DFT results

orthorhombic K2AgVSe4 (Fddd, #70) by r2SCAN+rVV10 => magnetic moment 0.0 μB/atom
tetragonal Ba3SiTe5 (I4/mcm, #140) by r²SCAN => ΔHf -1.4 eV/atom
(11-1)-oriented monoclinic Na2MgSnSi4O12 surface (C2, #5) by r²SCAN (remark: may be polar) => surface energy 1.2 J/m2
rhombohedral Rb2Co3Ni6In6Sn5 (R-3m, #166) by r2SCAN+rVV10 (remark: the magnetic order is undecided) => maximum atomic magnetic moment μ_max 1.62 μ_B, spontaneous magnetization 0.13 T, absolute spin polarisation at the Fermi level 10 %, magnetic energy difference ΔE = E_other − EFM (lowest-energy other order) 0.0 meV per magnetic atom
cubic RbBa3Sr4Ir4Ta4O24 (P-43m, #215) by r²SCAN (remark: the magnetic order is undecided) => maximum atomic magnetic moment μ_max 0.11 μ_B, spontaneous magnetization 0.02 T, absolute spin polarisation at the Fermi level 52 %, magnetic energy difference ΔE = E_other − EFM (lowest-energy other order) 2 meV per magnetic atom
hexagonal CaIr2 (P63/mmc, #194) by r²SCAN => ΔHf -0.5 eV/atom
AlTi17O36 (I-4m2) by r2SCAN+U (remark: the magnetic order is undecided) => magnetic moment 0.0 μB/atom
orthorhombic Mg4Mo6O15 (Fmm2, #42) by r2SCAN, at 0 K, by one route => spontaneous polarisation 32.2 μC/cm2
(211)-oriented cubic LiCdAl3As4 surface (P-43m, #215) by r²SCAN (remark: perhaps lowered by a distortion) => surface energy 0.8 J/m2
orthorhombic silicon disulfide (Ibam, #72), silicon-site boron by derived from HSE06, and from the study of a defect (r2SCAN+rVV10, against HSE06's band edges, with one trapped carrier's self-interaction removed) => impurity acceptor level depth, measured from the closest band edge 1.47 eV
brannerite-type ZnV2O6 (C2/m) by HSE06 => theoretical bandgap 3.8 eV [experiment: band gap = 2.09 eV (powder, diffuse reflectance)]
orthorhombic Zr5TaNi6 (Amm2, #38) by r2SCAN, from the Fermi surface => mean plasma frequency 2.85 eV
(011)-oriented monoclinic Rh2SnAs surface (P21/c, #14) by r2SCAN+rVV10 => surface energy 1.6 J/m2
hexagonal BaAl2Sb2 (P63/mmc, #194) by r2SCAN+rVV10 => theoretical bandgap 0.0 eV
RbCa3Nb4O13 (Pmc21), no spin by r²SCAN => ΔHf -3.1 eV/atom
Sr2LaN2Cl (P-3m1) by r²SCAN => magnetic moment 0.0 μB/atom
Sr2SnS3 (P-3m1) by HSE06+D3 => magnetic moment 0.0 μB/atom
monoclinic Cu3Ga3Al2(NH3)2Se9 (C2, #5) by rev-vdW-DF2 => theoretical bandgap 0.1 eV
orthorhombic KAlOS (Cmce, #64) by r2SCAN+rVV10 => magnetic moment 0.0 μB/atom
triclinic Ni11Fe2O14 (P-1, #2), ion: Ni, by: vacancy, directions: 1 by a learned potential (on structures that it relaxed and DFT didn't) => Em(V_Ni) along the lowest-barrier path (MLIP) 1.02 eV
Zn19SnTe20 (I-4) by r2SCAN+rVV10 => ρ 5.62 g/cc, formation energy ΔEcp relative to the most competing phases 35 meV per atom, cohesive energy 2.60 eV/atom
orthorhombic Ti6Ni17Ge4Si3 (Fmm2, #42), neutral vacant nickel site, Ni-rich conditions by r²SCAN => defect formation energy 0.2 eV
Gd2YMg2Si3O11N (I-4) by r²SCAN => ΔHf -3.2 eV/atom
(010)-oriented orthorhombic Nb3Rh2B4 surface (Immm, #71) by r²SCAN => surface energy 2.3 J/m2